First-principles data

GeNi₆SiTa [P-6, No. 174] by MACE-MPA-0 (machine-learned potential) -> V/N 12.0 Å3/atom
Ge3Si11 [Imm2], -1.5% uniaxial strain along [100] by Tersoff (force field) -> V/N 20.4 Å3/atom
zinc-blende cadmium telluride, (001)-plane biaxial strain: +0.75% by PBEsol -> V/N 34.4 Å3/atom [experiment: unstrained CdTe (F-43m): volume 34.01 Å³/atom (diffraction)]
CuSe (copper(II) selenide) [P6₃/mmc, No. 194] by PBE+D3(BJ) -> V/N 16.4 Å3/atom
rock-salt SrSe [Fm-3m] by r2SCAN -> V/N 30.9 Å3/atom [experiment: volume 30.23 Å³/atom (diffraction)]
CSi₅ [I-4m2, No. 119], uniaxial [001] strain of +1% by Tersoff (force field) (remark: doubtful: it relaxed to a cell whose proportions differ from the given one's by over 8%) -> V/N 16.1 Å3/atom
CaO₆SrZr₂ [P4/mmm, No. 123] by LDA -> V/N 13.6 Å3/atom
zinc-blende ZnS, (111)-plane biaxial strain: +2% by Stillinger-Weber (force field) -> V/N 20.1 Å3/atom [experiment: unstrained ZnS (F-43m): volume 19.09 Å³/atom (diffraction)]
GeHf2O6 [C222] by SevenNet-0 (machine-learned potential) -> V/N 22.3 Å3/atom
Co₂Si (dicobalt silicide) [P6₃/mmc, No. 194], P = 4 GPa by GFN1-xTB (tight binding) -> V/N 10.7 Å3/atom [experiment: Co2Si (Pnma) at ambient pressure: volume 10.89 Å³/atom (diffraction)]
Ag₈LuNaSb₄ [C2/m, No. 12] by PET-OMAD-S (machine-learned potential) -> V/N 20.7 Å3/atom
F₄MnSr [I4/mcm, No. 140] by PBE -> V/N 15.2 Å3/atom
t-zirconia by r2SCAN -> V/N 11.3 Å3/atom [experiment: volume 11.16 Å³/atom (diffraction)]
TaNb3P4 [C2], +1.5% biaxial strain in the (001) plane by PET-OMat-S (machine-learned potential) -> V/N 16.5 Å3/atom
AgBr₆K₂Sb [Fm-3m, No. 225], P = 2 GPa by PBEsol -> V/N 31.4 Å3/atom
Ag3Cu3Al2 [Pm] by PBE -> V/N 14.9 Å3/atom
cubic Laves phase CaNi₂, (001)-plane biaxial strain: +2.4% by PET-OMAD-S (machine-learned potential) -> V/N 15.1 Å3/atom
La₃Sc [Imm2, No. 44], uniaxial [010] strain of +2.4% by MACE-MPA-0 (machine-learned potential) -> V/N 34.2 Å3/atom
GeF2 [P212121], -4.5% biaxial strain in the (100) plane by rev-vdW-DF2 -> V/N 15.7 Å3/atom [experiment: unstrained GeF2 (P212121): volume 16.73 Å³/atom (diffraction)]
BiInO₃ (bismuth indate) [Pnma, No. 62], (001)-plane biaxial strain: +1% by PET-OMAD-S+D3(BJ) (machine-learned potential) -> V/N 13.5 Å3/atom [experiment: unstrained BiInO3 (Pnma): volume 13.99 Å³/atom (diffraction)]
AlTaO₄ (aluminum tantalate) [Pc, No. 7] by PBE -> V/N 10.0 Å3/atom [experiment: AlTaO4 (C2/m): volume 11.73 Å³/atom (diffraction)]
Mn₆N₂NiPt [P4/mmm, No. 123] by r²SCAN+rVV10 -> V/N 10.1 Å3/atom
Cu₃NiPt₂ [P-3m1, No. 164], (0001)-plane biaxial strain: -1% by PBE -> V/N 13.2 Å3/atom
In (indium) [Im-3m, No. 229] by vdW-DF-cx -> V/N 26.2 Å3/atom [experiment: In (I4/mmm): volume 26.14 Å³/atom (diffraction)]